First-principles data

With DD-PBE0, we obtain for K₂GaScO₄ in P2/m a calculated direct band gap of 5.962 eV.
With TASK, we obtain for Al₂BP₃ in P3m1 (at a pressure of 4.5 GPa) a calculated direct band gap of 2.063 eV.
Calculations on CaZnF4 in I41/a with r2SCAN yield a calculated direct band gap of 6.053 eV.
Calculations on GaBr2I in C2/m (at 1 GPa) with rVV10 yield a calculated direct band gap of 2.167 eV.
With HSE06, we obtain for InB₃P₄ in P4̄m2 a calculated direct band gap of 0.695 eV.
Calculations on Cs₃TlF₄ in R3m (under biaxial strain of +2% in the (0001) plane, other dimensions fixed) with GW (G0W0@r²SCAN) yield a calculated direct band gap of 7.332 eV.
Calculations on Rb₄SSe in P4/mmm (lattice fixed to that of K₄SSe) with HSE06 yield a calculated direct band gap of 3.112 eV.
Calculations on InGa₂AlSb₄ in I4̄ (ε_[110] = +3%, uniaxial) with r2SCAN yield a calculated direct band gap of 0.503 eV.
With LDA, we obtain for NaAlH2 in Cmcm a calculated direct band gap of 0.764 eV.
Calculations on MoN₂ in P6₃/mmc (at a pressure of 7.5 GPa) with DD-RSH-CAM yield a calculated direct band gap of 1.532 eV.
With HSE06, we obtain for CdIn₂SnN₄ in I4̄2m (lattice fixed to that of CdIn₂GeN₄) a calculated direct band gap of 0.792 eV.
With AM05, we obtain for spinel CdRh₂O₄ a calculated direct band gap of 0.756 eV.
Calculations on sphalerite-type CdTe (+3% [001]/[110] shear strain) with optB88-vdW yield a calculated direct band gap of 0.408 eV. When unstrained CdTe (F-43m) is measured, the band gap is 1.5 eV (bulk).
With HSE12s, we obtain for BaGeAs₂O₈ in C2/m ((001) plane strained biaxially by -3%) a calculated direct band gap of 5.710 eV.
Calculations on Ge₄MgSSe₄ in R3m with HSE06 yield a calculated direct band gap of 1.620 eV.
Calculations on HfGeO4 in Pmmm with r2SCAN yield a calculated direct band gap of 1.870 eV.
With HISS+SOC, we obtain for fluorite-type SrCl2 in Fm-3m (-2.4% uniaxial strain along [110]) a calculated direct band gap of 7.430 eV. Experiment gives unstrained SrCl2 (Fm-3m) a band gap of 7.5 eV (Cl K and L2).
Calculations on Ca₂NBr in R3̄m with sX-LDA yield a calculated direct band gap of 3.173 eV.
With WC, we obtain for FrCs₃Br₄ in Cmmm a calculated direct band gap of 4.196 eV.
Calculations on Lu₇InO₁₂ in Pm (lattice fixed to that of Sc₇InO₁₂) with HSE06 yield a calculated direct band gap of 4.525 eV.
Calculations on CsLiSO₄ in F4̄3m with HSE06 yield a calculated direct band gap of 7.085 eV.
With r2SCAN, we obtain for zincblende ZnO (+3.38% [001]/[110] shear strain) a calculated direct band gap of 1.085 eV. In the lab, unstrained ZnO (zinc blende, F-43m) shows a band gap of 3.27 eV.
With r2SCAN, we obtain for ZnAl₂SnO₆ in R3 a calculated direct band gap of 3.442 eV.
With HISS, we obtain for SrSbAsO₆ in P312 a calculated direct band gap of 6.189 eV.
With HSE12, we obtain for CdSe in Fm3̄m ((001) plane strained biaxially by +1%) (remark: doubtful) a calculated direct band gap of 2.178 eV. Experiment gives unstrained CdSe (α, P63mc) a band gap of 1.74 eV (298 K).
With PBEsol, we obtain for Cu₂Ga₂STe₃ in C2 (under biaxial strain of +2% in the (001) plane, other dimensions fixed) a calculated direct band gap of 0.213 eV.
Calculations on GaAlN2 in R3m with HSE06 yield a calculated direct band gap of 3.878 eV.
With LDA, we obtain for ZrPtSSe₃ in P3m1 ((0001) plane strained biaxially by +1.5%) (remark: doubtful: the gap is so narrow that the bands may be crossed or inverted) a calculated direct band gap of 0.503 eV.
With optB88-vdW, we obtain for InAl₄As₂Sb₃ in Cm (ε_[010] = -2%, uniaxial) a calculated direct band gap of 0.839 eV.
Calculations on In₂AlP₂As in Cm with LDA yield a calculated direct band gap of 0.873 eV.
Calculations on SrZnGa₂O₅ in C2 with evGW@r²SCAN yield a calculated direct band gap of 4.452 eV.
Calculations on PbHg₃SeTe₃ in R3m with HSE06 yield a calculated direct band gap of 0.258 eV.